| Formula | Space group | System | Theory | Remark | Result | measured |
|---|---|---|---|---|---|---|
| Al5CoRu5Nb | I-4m2, No. 119 | at a pressure of 6 GPa | r2SCAN | - | lattice constant a 4.202 Å; cell length c 17.78 Å; density ρ 8.379 g/cc; mean nearest-neighbour distance 2.553 Å; distance from aluminum to the closest atom in its first coordination shell 2.526 Å; longest Al–neighbour distance in the first coordination sphere 3.043 Å | - |
| Zn6S2Te3Se | P1, No. 1 | at a pressure of 1 GPa | HSE06 | - | lattice constant a 7.082 Å; b 7.099 Å; cell length c 7.099 Å; density ρ 5.230 g/cc; mean nearest-neighbour distance 2.430 Å; distance from sulfur to the closest atom in its first coordination shell 2.330 Å | - |
| Cu2Ga2SeTe3 | P1 | - | r2SCAN | - | lattice constant a 5.925 Å; b 5.935 Å; cell length c 7.214 Å; density ρ 5.838 g/cc; mean nearest-neighbour distance 2.490 Å | - |
| SnInCu6 | P-6m2, No. 187 | (0001) in-plane biaxial strain of -1.5% | r2SCAN | - | lattice constant a 5.415 Å; cell length c 4.335 Å; density ρ 9.274 g/cc; mean nearest-neighbour distance 2.592 Å; distance from copper to the closest atom in its first coordination shell 2.552 Å; longest Cu–neighbour distance in the first coordination sphere 2.863 Å | - |
| Pt2VSSe5 | P3m1, No. 156 | moments aligned ferromagnetically | rVV10 | - | lattice constant a 3.709 Å; cell length c 16.08 Å; density ρ 7.526 g/cc; mean nearest-neighbour distance 2.536 Å | - |
| IrLi2AgH6 | P-3m1, No. 164 | (0001) in-plane biaxial strain of +0.5% | HSE06 | - | lattice constant a 4.805 Å; cell length c 5.439 Å; density ρ 4.886 g/cc; mean nearest-neighbour distance 1.797 Å | - |
| ordered GeTe0.5Se0.5 | P4/mmm, No. 123 | -1% [110] uniaxial strain | r2SCAN+rVV10 | - | lattice constant a 4.066 Å; cell length c 5.782 Å; density ρ 6.112 g/cc; mean nearest-neighbour distance 2.861 Å; distance from tellurium to the closest atom in its first coordination shell 2.861 Å; longest Te–neighbour distance in the first coordination sphere 2.891 Å | - |
| C6Br3F3 | C2/c, No. 15 | - | r2SCAN+D3(BJ) | doubtful | lattice constant a 10.07 Å; cell length c 7.065 Å | - |
| Mo2W3Ta3 | Immm, No. 71 | - | r2SCAN | - | lattice constant a 3.206 Å; b 4.552 Å; cell length c 18.09 Å; density ρ 16.18 g/cc; mean nearest-neighbour distance 2.735 Å; distance from tantalum to the closest atom in its first coordination shell 2.778 Å | - |
| Cu3Sr2O5 | Immm, No. 71 | (001) in-plane biaxial strain of -0.75% | r2SCAN | - | lattice constant a 3.402 Å; b 3.888 Å; cell length c 18.63 Å; density ρ 6.008 g/cc; mean nearest-neighbour distance 2.070 Å; distance from oxygen to the closest atom in its first coordination shell 1.931 Å | - |
| BaLu2O4 | Fd-3m | - | r2SCAN | - | lattice constant a 9.806 Å; density ρ 7.766 g/cc; mean nearest-neighbour distance 2.294 Å | - |
| beta-tridymite SiO2 | - | - | HSE06 | - | lattice constant a 5.231 Å; cell length c 8.537 Å; density ρ 1.973 g/cc; mean nearest-neighbour distance 1.601 Å; distance from oxygen to the closest atom in its first coordination shell 1.601 Å; longest O–neighbour distance in the first coordination sphere 1.601 Å | a = 5.03, c = 8.22 Å (high tridymite, high-temperature form), density 2.22 g/cm³ (β-tridymite) |
| C12H12Br2Cl2CuN2 | P-1, No. 2 | - | r2SCAN+D3(BJ) | - | lattice constant a 6.141 Å; b 7.288 Å; cell length c 9.450 Å; density ρ 2.152 g/cc; mean nearest-neighbour distance 1.293 Å | a = 6.095, b = 7.472, c = 9.565 Å (single crystal, 111 K, single-crystal X-ray diffraction, on the paper's own axes) |
| PbSn4Se5 | C2/m | -1.2% biaxial strain in the (001) plane | r2SCAN | - | lattice constant a 14.02 Å; b 4.227 Å; cell length c 10.58 Å; density ρ 6.559 g/cc; mean nearest-neighbour distance 2.991 Å; distance from lead to the closest atom in its first coordination shell 3.051 Å | - |
| LiSc2OsO6 | P21/c | - | r2SCAN | - | lattice constant a 5.050 Å; b 5.336 Å; cell length c 9.122 Å; density ρ 6.025 g/cc; mean nearest-neighbour distance 1.988 Å; conventional unit cell angle β 120.8 ° | - |
| SmCoSi | P4/nmm | at 6 GPa | PBEsol | - | lattice constant a 3.816 Å; cell length c 6.768 Å; density ρ 7.997 g/cc; mean nearest-neighbour distance 2.478 Å; distance from silicon to the closest atom in its first coordination shell 2.251 Å; longest Si–neighbour distance in the first coordination sphere 2.251 Å | SmCoSi (PbFCl type, P4/nmm) at ambient pressure: a = 4.01, c = 6.776 Å |
| HgZn5Ni8Ge2 | Cmmm, No. 65 | (001) in-plane biaxial strain of +0.8% | r2SCAN | - | lattice constant a 6.498 Å; b 10.98 Å; cell length c 5.508 Å; density ρ 9.656 g/cc; mean nearest-neighbour distance 2.482 Å; distance from nickel to the closest atom in its first coordination shell 2.450 Å | - |
| RuKO3 | R-3, No. 148 | (0001) in-plane biaxial strain of +3% | r2SCAN | - | lattice constant a 5.534 Å; cell length c 16.96 Å; density ρ 4.167 g/cc; mean nearest-neighbour distance 2.102 Å; distance from ruthenium to the closest atom in its first coordination shell 1.970 Å; longest Ru–neighbour distance in the first coordination sphere 1.973 Å | - |
| ZnAlMn2 | P4/mmm, No. 123 | - | PBEsol | - | lattice constant a 4.150 Å; cell length c 2.909 Å; density ρ 6.703 g/cc; mean nearest-neighbour distance 2.534 Å | - |
| ZnSn2PbSe4 | P2/m, No. 10 | - | r2SCAN | - | lattice constant a 7.177 Å; b 4.178 Å; cell length c 7.267 Å; density ρ 6.667 g/cc; mean nearest-neighbour distance 2.874 Å; conventional unit cell angle β 109.3 ° | - |
| Pt4Ce3Ge2Si2 | Immm, No. 71 | at a pressure of 1.5 GPa | PBEsol | - | lattice constant a 3.961 Å; b 4.178 Å; cell length c 25.04 Å; density ρ 11.24 g/cc; mean nearest-neighbour distance 2.591 Å; distance from germanium to the closest atom in its first coordination shell 2.448 Å | - |
| PbTi3 | Cmcm, No. 63 | - | r2SCAN | - | lattice constant a 5.799 Å; b 10.60 Å; cell length c 4.785 Å; density ρ 7.922 g/cc; mean nearest-neighbour distance 2.825 Å | - |
| Hf2MoSiC4 | P3m1 | - | r2SCAN | - | lattice constant a 3.369 Å; cell length c 11.16 Å; density ρ 8.012 g/cc; mean nearest-neighbour distance 2.006 Å | - |
| GaPt5As | P4/mmm, No. 123 | - | r2SCAN | - | lattice constant a 3.954 Å; cell length c 7.061 Å; density ρ 16.84 g/cc; mean nearest-neighbour distance 2.603 Å; distance from arsenic to the closest atom in its first coordination shell 2.536 Å; longest As–neighbour distance in the first coordination sphere 2.536 Å | - |